Computed values

At the BEEF-vdW level, Ru2Cu7Al3 (space group I-4m2) shows a magnetic moment per atom of 0.0 μB per atom.
According to r2SCAN, Sc2CoAs (space group Amm2) (-1.2% biaxial strain in the (010) plane) has a volume of 17 Å³ per atom.
According to r2SCAN, orthorhombic NbW3NiSi7 (space group Pmm2, orthorhombic) has a DOS within ~0.4 eV of EF of 0.486 states/eV per atom.
At the r2SCAN level, hexagonal MgTa4InC2 (space group P-6m2, hexagonal) shows a ΔEf of -0.4 eV/atom.
According to LDA, Mn5Pt4Au (space group P4/mmm) (remark: not the ground state; doubtful: it includes the strain energy of another functional's geometry) has a ΔEf of 0.0 eV/atom.
At the r2SCAN level, L10 FePt shows a lattice parameter along the a axis of 2.731 Å, a c lattice constant of 3.728 Å, a density of 14.98 g/cc, an avg. NN distance rNN of 2.684 Å and a minimum distance from Pt to any other atom of 2.684 Å. In experiments on FePt (P4/mmm), a = 2.719, c = 3.722 Å (ordered FePt, small tetragonal cell). In experiments on FePt (tetraferroplatinum, tetragonal, P4/mmm), the density is 15.16 g/cm³.
According to PBEsol, rhombohedral Fe2Co4Pd (space group R3m, rhombohedral) has a volume of 11 Å³ per atom.
According to r2SCAN, orthorhombic CdSr2RhO5 (space group Immm, orthorhombic) has a DOS within ~0.2 eV of EF of 0.285 states/eV per atom.
At the HISS level, tetragonal Li4IrO4 (space group I4/m, tetragonal) (remark: not the ground state) shows a wavenumber of the lowest-lying optical phonon at the Brillouin zone centre (negative if imaginary) of 190.8 1/cm.
According to PBEsol, YC2 (space group C2/c) has a volume of 14 Å³ per atom. When YC2 (I4/mmm) is measured, the volume is 13.95 Å³/atom (diffraction).
According to r2SCAN+D3(BJ), rhombohedral ordered AlP0.5As0.5 (space group R-3m, rhombohedral) has an electron effective mass of 0.22 m₀.
At the HSE06 level, V2MoS6 (space group P-1) shows a DOS within ~0.4 eV of EF of 0.133 states/eV per atom, a spin polarisation in the vicinity of the Fermi level of 21.61 % and a highest spin magnetic moment among all atomic sites of 1.329 μ_B.